Calculated properties

ordered Cs0.5K0.5Au in No. 123 by r2SCAN => electron effective mass m* 0.29 m0
cesium peroxide in No. 71, under 4 GPa by PBE => volume 24.1 Å³ per atom; vs experimental value: CsO (Immm) at ambient pressure: volume = 26.11 Å³/atom (diffraction)
ordered W0.75Mo0.25Se2 in No. 25, (010) in-plane biaxial strain of +4.5% by GFN1-xTB (tight binding) => electron effective mass m* 0.81 m0
SrMg in No. 221, under 2 GPa by PBE => density of electronic states g(E) within roughly 0.2 eV on either side of the Fermi level 0.838 states/eV per atom, mean Fermi velocity ⟨vF⟩ 4.706 10⁵ m/s